According to vdW-DF3-opt2, neutral Sc_Ga in Ga₂OSc₆ (Fm3̄m) (36-atom simulation cell, with respect to the elemental phases) (remark: doubtful: it includes the strain energy of another functional's geometry) has a defect formation energy of 2.02 eV.
At the DFT-LDA level, H₆K₂O₆Pb (R3̄) shows a calculated widest gap near the Fermi level of 2.316 eV and a calculated gap between filled and empty levels of 2.316 eV.
When In0.8Al0.2P (P63mc) is measured, the band gap is 1.8 eV (nanostructure, 300 K, broad cathodoluminescence peak assigned to the shell). At the HSE06 hybrid DFT level, ordered In₀.₈Al₀.₂P(100) surface (I4̄m2) (slab thickness = 8.2 Å) shows a calculated band gap of 1.98 eV.
At the PBEsol+DMFT level, the (010) surface of WCrO4 (Cmmm) (10.0 Å film) (remark: not the ground state) shows a largest lasting moment of a d shell in the paramagnet of 3.614 μB and a largest instantaneous moment of a d shell of 3.726 μB.
At the DFT (PBEsol) level, Ca₂Ni₂Zn(100) surface (Immm) (slab thickness = 6.1 Å) (remark: doubtful) shows a density of states within about 0.2 eV of the Fermi level of 0.560 states/eV per atom.
At the r²SCAN+rVV10 level, neutral V_Pd in CoPd₂Sc₄Zn (R3̄m) (32-atom simulation cell, with respect to the elemental phases) shows a defect formation energy of 2.23 eV.
According to PET-OMat-S (machine-learned potential), neutral V_C in dititanium carbide (P3̄m1) (supercell size: 27 atoms, chemical potential limit: Ti-rich) has a defect formation energy of 0.47 eV.
At the r2SCAN meta-GGA level, AsGeSbSr₂(010) surface (P1̄) (slab thickness = 14.0 Å) shows a mean distance to the nearest neighbour of 2.754 Å, a distance between the film's outermost nuclei of 12.16 Å and a shortest distance between two atoms of 2.417 Å.
According to r2SCAN meta-GGA, Zr5Cu3 (P4/mmm) has a density of states within about 0.4 eV of the Fermi level of 0.816 states/eV per atom.
At the DFT (PBEsol) level, a (001) film of TaSn (about 11 Å thick, with Pb for the outermost Sn) shows a mean distance to the nearest neighbour of 2.748 Å, a height between the outermost atoms of 9.838 Å and a distance from a replaced site to the nearest atom of the rest of the film of 2.827 Å.
At the r²SCAN+rVV10 level, AgF₆Fr₂ (Fm3̄m) (remark: doubtful: a missing or small moment may come from starting with too little spin, or none) shows a density of states within about 0.4 eV of the Fermi level of 0.608 states/eV per atom.
According to DFT (PBEsol), lacunar spinel GeSe₈V₄ has a lowest optical phonon at the zone centre (negative if imaginary) of 68.13 cm⁻¹.
According to DFT (PBEsol), CrCu₂Ni₅ (I4/mmm) has a density of states within about 0.4 eV of the Fermi level of 1.173 states/eV per atom, a spin polarisation near the Fermi level of 17.85 % and a largest spin moment on one atom of 1.069 μB.
In experiments on undoped CaO (Fm-3m), the band gap is 6.9 eV (direct, optical). According to HSE06 hybrid DFT, Ge_O in rock-salt calcia (Fm3̄m) (dopant: Ge, 12.5%) (remark: doubtful) has a calculated widest gap near the Fermi level of 1.031 eV.
According to r2SCAN meta-GGA, Y6AsS5 (C2/m) has an elastic Debye temperature of 385.6 K.
At the r2SCAN meta-GGA level, neutral V_Bi (7-fold site) in Bi₂MnTe₄ (P1̄) (28-atom simulation cell, with respect to the elemental phases) (remark: not the ground state) shows a defect formation energy of 1.73 eV.